## AlGaPSb [No. 6], constrained to the AlGaPAs lattice
HSE06@PBE results
calculated band gap: 0.72 eV

## LaSb5O12 [R-3m], +2.4% biaxial strain in the (0001) plane, other dimensions held
HSEsol results
calculated band gap: 4.18 eV

## As2Sb2S3Te3 [No. 8]
LDA results
calculated band gap: 0.25 eV

## Cu2AgF3 [No. 164]
r2SCAN results
calculated band gap: 0.00 eV

## Mg2Zn4SSe5 [P3m1], +0.8% biaxial strain in the (0001) plane
HSE06@PBE results
calculated band gap: 2.44 eV

## elpasolite cesium lithium lanthanum chloride
rSCAN results
calculated band gap: 5.15 eV

## Nb4CN3 [No. 164], uniaxial [0001] strain of +1.5%
PBE results
calculated band gap: 0.00 eV

## CoNiGeSi [No. 4], -1.5% biaxial strain parallel to (010), zero out-of-plane strain
LDA results
calculated band gap: 0.00 eV

## MnGaGe [No. 129], (100) plane strained biaxially by +0.5%
PBE results
calculated band gap: 0.00 eV

## Zn2PCl [No. 156], (0001) plane strained biaxially by -0.75%
HSE06 results
calculated band gap: 0.40 eV

## germanium(IV) selenide (GeSe2) [No. 72]
HSE06@PBE results
calculated band gap: 1.40 eV
experimental value: GeSe2 (amorphous): optical gap = 2.2 eV (optical absorption)

## SrBaZr2O6 [No. 123]
HSE06 results
calculated band gap: 4.73 eV

## elemental iron (Fe) [No. 139], -3.6% biaxial strain parallel to (110), zero out-of-plane strain
PBE results
calculated band gap: 0.00 eV
experimental value: unstrained Fe (Im-3m): band gap = 0 eV (a metal, no gap)

## InGa2Al2P5 [No. 160], (11-20) plane strained biaxially by -1.5%
PBEsol results
calculated band gap: 0.90 eV

## Sc2Ge2Te5 [No. 164]
GW (G0W0 from PBE) results
calculated band gap: 1.00 eV

## SnSi3O8 [No. 10], uniaxial [001] strain of -0.75%
PBEsol results
calculated band gap: 3.02 eV

## SiGe [No. 166], uniaxial [11-20] strain of +2%
HSE06@PBE results
calculated band gap: 0.75 eV
experimental value: Si0.5Ge0.5 (alloy, amorphous): optical gap = 1.45 eV (film, hydrogenated a-Si,Ge:H, about 50 at.% Ge, glow discharge, Tauc plot)

## hexagonal Y2O2S [P-3m1], +2% biaxial strain in the (11-20) plane, other dimensions held
PBE results
calculated band gap: 2.83 eV
experimental value: unstrained Y2O2S (P-3m1): band gap = 4.8 eV

## InGaS2 [No. 187]
PBE+D3(BJ) results
calculated band gap: 1.03 eV

## Na2Mg2GeSe [Pmm2]
PBE+D3 results
calculated band gap: 0.00 eV

## tungsten(IV) sulfide (WS2), sheet, biaxial strain ε∥ = +0.75%
PBEsol results
calculated band gap: 1.83 eV

## cesium titanium(IV) chloride (Cs2TiCl6) [No. 225], constrained to the Cs2ZrCl6 lattice
HSE06 results
calculated band gap: 3.63 eV
experimental value: Cs2TiCl6 (Fm-3m): optical gap = 2.54 eV (film, optical absorption onset)

## SnBi4Te7 [P-3m1], +3.6% biaxial strain in the (0001) plane, other dimensions held
HSE06@PBE results
remark: doubtful: the step to a band edge, which was taken from another method's bands, may not hold here
calculated band gap: 0.52 eV

## 8H-zinc monosulfide, (10-10) plane strained biaxially by -1.5%
HSE03 results
calculated band gap: 3.09 eV
experimental value: unstrained ZnS (8H, P63mc): band gap = 3.83 eV